Computed values

As measured, Ag3PS4 (Pmn21) has a volume of 21.32 Å³/atom (diffraction). tetragonal Ag₃PS₄ in I4̄2m was studied in r2SCAN+rVV10, where its V/N equals 21.3 Å3/atom.

Within PBEsol, LiCaPO4 in P31c is found to have an elastic shear modulus of 36 GPa and an E of 92 GPa.

Within r2SCAN+U, GaVO4 in P2/c is found to have an E_form of -2.23 eV atom⁻¹.

Within r2SCAN, Ba13La2Ti16O48 in R3m is found to have an elastic shear modulus of 53 GPa and an E of 139 GPa.

Within r2SCAN+U, rhombohedral Ni₅O₈ in R3̄m is found to have a magnetic moment of 0.00 μ_B/atom.

Within Boltzmann equation in the hybrid HSE06, tetragonal PdPtS₂ in P4₂/m is found to have a ratio of coherences' conductivity κC to total lattice thermal conductivity at 300 K (Boltzmann equation, HSE06) of 0.00 %, a ratio of largest to smallest principal lattice thermal conductivity at 300 K from the phonon Boltzmann equation at the HSE06 level of 1.06, a smallest principal value of the HSE06 BTE lattice thermal conductivity tensor at 300 K of 30.28 W m⁻¹ K⁻¹, an average phonon linewidth as a percentage of frequency at 300 K from a BTE calculation at the HSE06 level of 0.20 % and a κl,avg (HSE06, T = 300 K) of 30.9 W m⁻¹ K⁻¹.

Within r2SCAN+rVV10, the (0001) surface of Bi2SF4 in R3m is found to have a surface formation energy of 0.63 J/m2.

MnScAsO6 in P312 (temperature: 300) was studied in Boltzmann equation in r2SCAN+U, where its mean phonon Γ/ω at 300 K (r2SCAN+U BTE) equals 0.81 % and its relative contribution of phonon coherences to the lattice thermal conductivity at 300 K (BTE, r2SCAN+U) equals 1.25 %.

Within r2SCAN+rVV10, monoclinic Sn₃Ge₄Si in C2 is found to have an elastic shear modulus of 42 GPa and an E of 103 GPa.

β′-MoO₃ (gap: HSE06, wavelength: 238, period: 96, width: 29, height: 144) was studied in r2SCAN+U with the gap of HSE06, with independent particles, where its film refractive index at 238 nm equals 2.86 and its thin-film extinction coefficient (k) at λ = 238 nm equals 1.70.

Within Boltzmann equation in r2SCAN, α-NiS in P6₃/mmc (temperature: 300) (remark: without scattering by spins) is found to have a mean phonon thermal conductivity at 300 K calculated with the r2SCAN functional of 6.1 W m⁻¹ K⁻¹, a lattice thermal conductivity along the least conductive direction at 300 K (BTE, r2SCAN) of 6.05 W m⁻¹ K⁻¹ and a lattice thermal conductivity anisotropy ratio κ_max/κ_min at 300 K (BTE, r2SCAN) of 1.01.

trigonal CaY₃O₂N₂ in P3m1 was studied in r2SCAN, where its optical transmission window width above the lowest-energy plasmon equals 0.58 eV, its width of the photon-energy interval showing hyperbolic behaviour equals 0.53 eV, its chroma √(a*² + b*²) equals 5, its CIELAB L* equals 47, its a* (CIE 1976 L*a*b*) equals 1 and its color coordinate b* equals -5.

rhombohedral Zn₄GaAl₃ in R3̄m was studied in r2SCAN, where its calculated bandgap energy equals 0.00 eV.

monoclinic SrY₂Te₄ in P2/m was studied in r2SCAN+rVV10, where its elastic shear modulus equals 22 GPa and its E equals 55 GPa.

Within Boltzmann equation in r2SCAN, orthorhombic LaSiP₃ in Pna2₁ (temperature: 300) is found to have a mean κ_lat at T = 300 K obtained by solving the phonon Boltzmann equation with r2SCAN force constants of 5.49 W m⁻¹ K⁻¹, a lowest directional κL at 300 K (r2SCAN) of 2.85 W m⁻¹ K⁻¹, a lattice thermal conductivity anisotropy κ_max/κ_min at 300 K (r2SCAN) of 2.9, a mean relative phonon linewidth at 300 K (r2SCAN) of 0.9 % and a ratio of coherence conductivity κc to total lattice thermal conductivity κL at 300 K (BTE with the r2SCAN functional) of 3.14 %.

Within r2SCAN+rVV10, orthorhombic CdSnS in Pmn2₁ is found to have a V/N of 28.1 Å3/atom.

monoclinic Gd₂FeIrB₄(101) in P2₁/m was studied in r2SCAN+rVV10, where its surface formation energy equals 1.84 J/m2.

rhombohedral GaMoO₃ in R3m was studied in r2SCAN+U, where its density equals 6.34 g/cm3.

Within r2SCAN, hexagonal V₂MoN₃(101̄0) in P6̄m2 is found to have a surface formation energy of 2.65 J/m2.

Within r2SCAN, monoclinic Ag₂ZnSiO₄ in P2₁/c is found to have a K0 of 100 GPa.

cubic Ba₂ScIrO₆(111) in Fm3̄m was studied in r2SCAN, where its surface formation energy equals 1.50 J/m2.

KSbO3 in R-3 was studied in r2SCAN+rVV10, where its E_form equals -1.83 eV atom⁻¹.

monoclinic CuAlF₅ in C2/c was studied in r2SCAN+U+rVV10, where its calculated minimum direct band gap equals 3.58 eV.

Within r2SCAN, rhombohedral Mn₄GeSi₃(112̄0) in R3 is found to have a surface formation energy of 1.56 J/m2.